DFT results

compound, symmetry, system, functional, remark, result, measured
Mn5Au, "P-62m, No. 189", -, r2SCAN, doubtful, elastic stiffness constant C13 27.90 GPa; elastic stiffness constant C44 44.53 GPa; largest single-site spin moment (m_max) 4.108 μB; Hill-averaged Poisson ratio 0.275; longitudinal sound velocity v_l (polycrystalline) 4.074 km/s; transverse elastic wave velocity in the polycrystal 2.270 km/s, -
RuNiCu, Imm2, +2.4% uniaxial strain along [010], PET-OMAD-S (machine-learned potential), -, strain-induced change in total energy 2.758 meV/atom; uniaxial stress σ (positive in tension) 3.157 GPa, -
YAu2Zn5, "Immm, No. 71", +1.5% biaxial strain parallel to (001), PBEsol, -, D(E) averaged from about 0.2 eV below to about 0.2 eV above E_F 0.367 states/eV per atom; strain-induced change in total energy 2.424 meV/atom; mean in-plane normal stress in the tension-positive convention 1.516 GPa, -
Rb2Te5, "C2/m, No. 12", -, HSE12s, -, calculated electronic band gap 1.0 eV, -
Pb2BO3Br, P321, -, PBEsol, -, ΔE_f -1.7 eV per atom, -
Ge, "C2/m, No. 12", -, Tersoff (force field), -, lowest optical-branch frequency at the BZ center (negative for an imaginary mode) 68.19 cm-1, -
Sn2Te3, "P1, No. 1", -, HSE06, -, V/N 34 A^3/atom, -
Ru2Co2Ag, "I4mm, No. 107", -, PBEsol+DMFT, -, largest persistent d-electron local moment in the paramagnet 0.502 μB; maximum equal-time d-shell moment 1.589 μB; mass enhancement m*/m 1.609, -
ScV2B6, P63/mmc, -, r2SCAN, -, ΔE_f -0.8 eV per atom, -
Sr3Sc2O6, "I4/mmm, No. 139", -, PBEsol, -, hole effective mass (harmonic mean over directions) 1.253 m_e; G_Hill 52.38 GPa; Hill Young's modulus E_H 135.9 GPa; elastic stiffness constant C11 172.0 GPa; elastic stiffness constant C12 110.7 GPa, -
KB2AsO6, "R-3, No. 148", constrained to the KB2SbO6 lattice, HSE06, -, elastic stiffness constant C33 39.15 GPa; elastic stiffness constant C44 15.83 GPa; Hill-averaged Poisson ratio 0.164, -
In2PAs, "P3m1, No. 156", -, PBEsol, -, V/N 27 A^3/atom, -
O1-NiO2, "P-3m1, No. 164", "[11-20], [1-100] shear strain component = +2.25%", HSE06+D3, -, ⟨d_NN⟩ 1.840 Å; minimum first-shell distance around Ni 1.840 Å; d_max from Ni to its first coordination shell 1.853 Å, -
CoNi2Zn, "P4/mmm, No. 123", -, PBEsol, -, B_0 196 GPa, -
Ca2TaIr4Si3, "P-4m2, No. 115", -, r2SCAN, -, V/N 17 A^3/atom, -
Ta5Cr4, "I4/mmm, No. 139", -1% biaxial strain parallel to (110), r2SCAN, -, V/N 15 A^3/atom, -
Ga2B3N5, Cm, +0.75% biaxial strain in the (010) plane, GW (G₀W₀@r2SCAN), -, calculated electronic band gap 4.2 eV, -
TiTa2Fe3, "P4/mmm, No. 123", -, MACE-MPA-0 (machine-learned potential), -, elastic stiffness constant C44 78.42 GPa; Hill-averaged Poisson ratio 0.327; longitudinal sound velocity v_l (polycrystalline) 5.081 km/s; transverse elastic wave velocity in the polycrystal 2.577 km/s; Debye temperature from elastic wave velocities 358.1 K, -
IrCoRhAl4, "Amm2, No. 38", -, r2SCAN, -, d_max from Al to its first coordination shell 3.075 Å, -
CuMnO2, "P-1, No. 2", uniaxial strain ε = +2% along [100], PBEsol+SOC, -, magnetization M 0.0 μ_B/atom, -
PdPt2CoGe2, "P-6m2, No. 187", -, r2SCAN, -, D(E) averaged from about 0.2 eV below to about 0.2 eV above E_F 0.534 states/eV per atom, -
SnTeSe4, "C2/m, No. 12", -, RPA@r2SCAN, -, ΔE_f -0.2 eV per atom, -
β-SnSe, -, -3% biaxial strain parallel to (001), rVV10, -, V/N 27 A^3/atom, unstrained SnSe (Fm-3m): volume 27.27 Å³/atom (diffraction)
CO2, P42/mnm, -, RPA@r2SCAN, -, ΔE (vs. Pnma phase) -7.90 meV/atom, -